Simulation summary

Q: What does r2SCAN+rVV10 give for hexagonal BiFeO3 in P6_3cm?
A: The bulk modulus is 149 GPa.
Measurements on BiFeO3 (R3c) find a bulk modulus of 100 GPa (powder, synchrotron XRD in a diamond anvil cell at room temperature).

Q: What does r2SCAN give for orthorhombic MnCoB3 in Cmcm?
A: The bulk modulus is 247 GPa.

Q: What does r2SCAN give for Mn3RuH in P4/mmm?
A: The bulk modulus is 125 GPa.

Task: estimate the r2SCAN+rVV10 result for cubic Ca3AsN in Pm-3m.
Answer: bulk modulus 68 GPa

Q: What does r2SCAN give for rhombohedral TlAsO3 in R-3?
A: The bulk modulus is 31 GPa.

Q: What does r2SCAN+U give for tetragonal Cr2VO6 in P4_2/mnm?
A: The bulk modulus is 236 GPa.

Q: What does r2SCAN give for tetragonal Mn7Ir2Ga in I4_1/amd?
A: The bulk modulus is 115 GPa.

Q: What does r2SCAN give for hexagonal TaNiP in P-62m?
A: The bulk modulus is 235 GPa.

Task: estimate the r2SCAN result for MgScNH2 in P3m1.
Answer: bulk modulus 112 GPa

Q: What does r2SCAN give for Pt8ReO4(PO4)(SO4)6 in P2?
A: The bulk modulus is 34 GPa.

Task: estimate the r2SCAN result for trigonal GeV2S4 in P-3m1.
Answer: bulk modulus 69 GPa

Q: What does PBEsol give for Ca2Nd2Sn2O in I4/mmm?
A: The bulk modulus is 56 GPa.

Q: What does r2SCAN give for tetragonal Tb4Fe2Ni2C4H in P4_2/mmc?
A: The bulk modulus is 136 GPa.

Task: estimate the r2SCAN result for tetragonal Zr3Be4B4 in I4/mmm.
Answer: bulk modulus 173 GPa

Q: What does r2SCAN+rVV10 give for tetragonal InSe in I4/mcm?
A: The bulk modulus is 30 GPa.
As measured, InSe (3-layer polytype, R3m) has a bulk modulus of 24 GPa (single crystal, single-crystal X-ray diffraction under pressure).

Task: estimate the r2SCAN result for B2 ScAl in Pm-3m.
Answer: bulk modulus 82 GPa